Calculated properties

| Compound | Symmetry | Case | Functional | Result | expt. |
|---|---|---|---|---|---|
| tetragonal zinc gallium selenide (ZnGa₂Se₄) | P4̄2m | - | r2SCAN50 | calculated minimum direct band gap 4.737 eV | ZnGa2Se4 (defective stannite, I-42m): band gap 2.44 eV (single crystal, 0 K, temperature-dependent optical absorption) |
| monoclinic Li₂PbGeS₃Se | Cm | (010) plane strained biaxially by -2% | DFT-PBEsol | calculated minimum direct band gap 2.096 eV | - |
| trigonal Cd₃SSe₂ | P3m1 | - | M06-2X | calculated minimum direct band gap 3.997 eV | - |
| tetragonal LiYS₂ | I4₁/amd | - | TASK | calculated minimum direct band gap 3.171 eV | - |
| ceria (CeO2) | Fm-3m | -4.5% biaxial strain in the (110) plane | mTASK | calculated minimum direct band gap 2.699 eV | unstrained CeO2 (cubic fluorite, Fm-3m): smallest direct gap 3.27 eV (powder, UV-vis absorption) |
| rhombohedral In₅P₃Sb₂ | R3m | - | HISS | calculated minimum direct band gap 0.308 eV; hole eff. mass (directional harmonic avg.) 0.126 mₑ | - |
| CaMgBiBr | R-3m | on the lattice of CaMgBiI | HISS+SOC | calculated minimum direct band gap 1.621 eV | - |
| LuZnPO | R-3m | -0.8% uniaxial strain along [1-100] | r2SCAN0 | calculated minimum direct band gap 2.590 eV | - |
| Ga2AlPAs2 | P3m1 | +0.75% biaxial strain in the (0001) plane | hybrid DFT (HSE06) | calculated minimum direct band gap 1.937 eV | - |
| trigonal Al₄P₃Sb | P3m1 | - | DFT-PBEsol | calculated minimum direct band gap 0.378 eV | - |
| BeHg2Zn2Se5 | I-4m2 | -1.2% uniaxial strain along [100] | N12-SX | calculated minimum direct band gap 1.344 eV | - |
| tetragonal rubidium hexabromostannate (Rb₂SnBr₆) | I4/m | - | evGW0@r2SCAN | calculated minimum direct band gap 3.897 eV | - |
| tetragonal Cd₂PAt | I4̄2d | - | N12-SX | calculated minimum direct band gap 1.586 eV | - |
| K2CdSnS4 | I-42m | - | PBEsol+D3(BJ) | calculated minimum direct band gap 2.155 eV | - |
| orthorhombic strontium yttrium oxide (SrY₂O₄) | Cmcm | cell parameters taken from SrSc₂O₄ | DFT-PBEsol | calculated minimum direct band gap 2.898 eV | unstrained SrY2O4 (Pnma): band gap 6.1 eV (vacuum-ultraviolet reflectance) |
| trigonal Mg₃ZnO₄ | P3m1 | (0001) plane strained biaxially by +0.75% | PBE0 | calculated minimum direct band gap 4.537 eV | - |
| rhombohedral PbZn₃Se₃Te | R3m | cell parameters taken from CdZn₃Se₃Te | hybrid DFT (HSE06) | calculated minimum direct band gap 1.859 eV | - |
| monoclinic Zn₂Ge₂P₃Sb | C2 | -2.4% uniaxial strain parallel to [010] | GLLB-SC | calculated minimum direct band gap 1.194 eV | - |
| rock-salt calcium oxide | Fm3̄m | biaxially strained by -3% in the (111) plane, cell otherwise fixed | hybrid DFT (HSE06) | calculated minimum direct band gap 5.595 eV | unstrained CaO (NaCl type, Fm-3m): smallest direct gap 6.88 eV (single crystal, 2 K, direct gap at X point) |
| tetragonal scandium tantalate (ScTaO₄) | I4̄m2 | uniaxially strained by -2.25% along [001], zero transverse strain | hybrid DFT (HSE06) | calculated minimum direct band gap 3.998 eV | - |
| MgZn4SeTe4 | R3m | at 4 GPa | DD-RSH-CAM | calculated minimum direct band gap 2.230 eV | - |
| cubic K₃OBr | Pm3̄m | - | GLLB-SC | calculated minimum direct band gap 4.386 eV | - |
| CaOF | C2/m | - | DFT-PBEsol | calculated minimum direct band gap 3.933 eV | - |
| rhombohedral Mg₂Hg₂ZnS₅ | R3m | - | LAK | calculated minimum direct band gap 1.154 eV | - |
| monoclinic ZrTi₂O₆ | Cm | P = 7.5 GPa | hybrid DFT (HSE06) | calculated minimum direct band gap 4.804 eV | - |
| cubic NaLi₂P | Fm3̄m | - | HSE12 | calculated minimum direct band gap 3.530 eV | - |
| trigonal InAl₄BP₆ | P3m1 | - | HSEsol+SOC | calculated minimum direct band gap 0.968 eV | - |
| monoclinic Na₂H₂SSe | Pm | - | hybrid DFT (HSE06) | calculated minimum direct band gap 3.974 eV | - |
| Zn2HfO4 | Cmmm | - | PBE0 | calculated minimum direct band gap 4.777 eV; G_VRH 61.69 GPa; polycrystalline Young's modulus (Hill) 165.3 GPa; Poisson's ratio from the Hill-averaged bulk and shear moduli 0.340; longitudinal acoustic velocity (polycrystalline average) 5.856 km s⁻¹; isotropic aggregate V_S 2.885 km s⁻¹ | - |
| orthorhombic BaScAgS₂Se | Cmcm | P = 1 GPa | DD-PBE0 | calculated minimum direct band gap 2.110 eV | - |
| monoclinic BaGeAs₂O₈ | C2/m | - | GW (G0W0@HSE06) | calculated minimum direct band gap 6.560 eV | - |
| Ca2NI | P63/mmc | at 0.5 GPa | hybrid DFT (HSE06) | calculated minimum direct band gap 3.509 eV | - |